{"compound": "Ti3VO8", "space_group": "P-4m2", "system": "-0.8% strain applied along the [001] axis", "method": "GGA-PBE", "net magnetic moment [μB/atom]": 0.08}
{"compound": "CaTiO3", "space_group": "P4mm", "method": "GGA-PBE", "calculated smallest direct gap [eV]": 2.873, "observed": "CaTiO3 (orthorhombic perovskite, Pnma): smallest direct gap = 3.5 eV (Gamma-Gamma, approximate)"}
{"compound": "lautite (CuAsS)", "system": "under biaxial strain of +0.5% in the (010) plane", "method": "r²SCAN", "lattice constant a [Å]": 11.39, "lattice constant b [Å]": 3.756, "lattice constant c [Å]": 5.436, "density [g/cm³]": 4.869, "mean distance to the nearest neighbour [Å]": 2.275, "shortest distance from S to its first shell of neighbours [Å]": 2.271, "observed": "CuAsS (Pnma): a = 11.356, b = 3.754, c = 5.453 Å (diffraction, on the paper's own axes); unstrained CuAsS (lautite, Pna21): density = 4.9 g/cm³"}
{"compound": "2H-WSe2", "method": "optB88-vdW", "calculated band gap [eV]": 1.01, "observed": "band gap = 1.2 eV (layer-type)"}
{"compound": "PtReTe4", "space_group": "P2/m", "method": "GGA-PBEsol", "net magnetic moment [μB/atom]": 0.10}
{"compound": "NbAsP", "space_group": "Cm", "system": "under 12 GPa", "method": "revTPSS", "remark": "doubtful: the average over energy may be far from the value at the Fermi level itself, and can even change the other way", "density of states within about 0.4 eV of the Fermi level [states/eV per atom]": 0.140}
{"compound": "AgCuAu", "space_group": "I4mm", "method": "PET-OMAD-S (machine-learned potential)", "bulk modulus [GPa]": 139}
{"compound": "MgZnSnSe4", "space_group": "I-4", "method": "PET-MAD-S 1.6 (machine-learned potential)", "shear modulus (Hill average) [GPa]": 17.65, "Young's modulus (Hill average) [GPa]": 44.69, "elastic constant C11 [GPa]": 44.50, "elastic constant C12 [GPa]": 19.70, "elastic constant C13 [GPa]": 27.90, "elastic constant C33 [GPa]": 49.43}
{"compound": "Na2SrSiS4", "space_group": "P-42c", "method": "WC", "remark": "doubtful: it includes the strain energy of another functional's geometry", "energy relative to the I-42m order [meV/atom]": 99.97}
{"compound": "NaCl-type YSe", "system": "under 2 GPa", "method": "r²SCAN", "density of states within about 0.2 eV of the Fermi level [states/eV per atom]": 0.481, "mean Fermi velocity [10⁵ m/s]": 8.775}
{"compound": "ordered Ga0.5Al0.5N", "space_group": "P3m1", "system": "+1% strain applied along the [0001] axis", "method": "GGA-PBEsol", "lowest optical phonon at the zone centre (negative if imaginary) [cm⁻¹]": 180.4, "mean electronic relative permittivity": 5.156, "long-wavelength refractive index (mean over directions)": 2.271, "birefringence (extraordinary less ordinary index)": 0.048, "observed": "Ga0.5Al0.5N (alloy, P63mc): electronic permittivity = 4.4 (film, in the basal plane, infrared ellipsometry)"}
{"compound": "PbTi2GeO6", "space_group": "P4mm", "method": "GGA-PBEsol", "formation energy [eV/atom]": -2.36}
{"compound": "ordered Sn0.5Ge0.5O2", "space_group": "Cmmm", "method": "GGA-PBE", "formation energy [eV/atom]": -1.58}
{"compound": "Ba2SrTi3O9", "space_group": "Cmmm", "system": "at 4 GPa", "method": "PBE+U", "mean electron effective mass [m_e]": 0.64}
{"compound": "Fe2Sn", "space_group": "Cmmm", "method": "GGA-PBEsol", "volume [Å³/atom]": 14.0, "observed": "Fe2Sn (P63/mmc): volume = 13.45 Å³/atom (diffraction)"}
{"compound": "LiAlCl4", "system": "two-dimensional structure", "method": "GGA-PBE", "electron affinity [eV]": 3.02}